PET-MAD-S 1.6+D3(BJ) (machine-learned potential) gives CO2-III (+2.25% biaxial strain in the (010) plane, other dimensions held) (remark: without LO-TO splitting) a highest phonon wavenumber at q = 0 (without LO–TO splitting) of 2301 cm^-1. As measured, CO2 (alpha-CO2 (cubic), Pa-3) has a highest zone-centre phonon of 2344 cm⁻¹ (film, 65 K, infrared transmission spectroscopy).

hybrid DFT (HSE06) predicts that CaAuF5 (P-1) (remark: without LO-TO splitting) has a highest phonon wavenumber at q = 0 (without LO–TO splitting) of 626 cm^-1.

Stillinger-Weber (force field) gives Cd3Zn2S3Te2 (I-4m2) (remark: without LO-TO splitting) a highest phonon wavenumber at q = 0 (without LO–TO splitting) of 411 cm^-1.

r2SCAN+D3(BJ) predicts that C14H14B2N2O12Pt (P-1) (at 6 GPa) (remark: without LO-TO splitting) has a highest phonon wavenumber at q = 0 (without LO–TO splitting) of 3589 cm^-1.

SevenNet-0 (machine-learned potential) gives IrMo7 (Fm-3m) (remark: without LO-TO splitting) a highest phonon wavenumber at q = 0 (without LO–TO splitting) of 139 cm^-1.

SevenNet-0 (machine-learned potential) predicts that InMoW2Se3 (P2_1/m) (remark: without LO-TO splitting) has a highest phonon wavenumber at q = 0 (without LO–TO splitting) of 216 cm^-1.

PET-MAD-S 1.6 (machine-learned potential) gives Rb2MgBr2Cl2 (I4/mmm) (remark: without LO-TO splitting) a highest phonon wavenumber at q = 0 (without LO–TO splitting) of 252 cm^-1.

DFT (r2SCAN) gives Ag2HgSnSe3Te (Cm) (remark: without LO-TO splitting) a highest phonon wavenumber at q = 0 (without LO–TO splitting) of 221 cm^-1.

MACE-MPA-0 (machine-learned potential) predicts that Ca5Cd2 (C2/c) (remark: doubtful: it relaxed to a cell whose proportions differ from the given one's by over 8%; without LO-TO splitting) has a highest phonon wavenumber at q = 0 (without LO–TO splitting) of 162 cm^-1.

MACE-MPA-0 (machine-learned potential) predicts that TiZr3SiGe (P-6m2) (remark: without LO-TO splitting) has a highest phonon wavenumber at q = 0 (without LO–TO splitting) of 307 cm^-1.

DFT (PBEsol) predicts that Zr8NiPtGa2 (P422) (remark: without LO-TO splitting) has a highest phonon wavenumber at q = 0 (without LO–TO splitting) of 235 cm^-1.

rVV10 predicts that CuSnBi (R-3m) (remark: without LO-TO splitting) has a highest phonon wavenumber at q = 0 (without LO–TO splitting) of 143 cm^-1.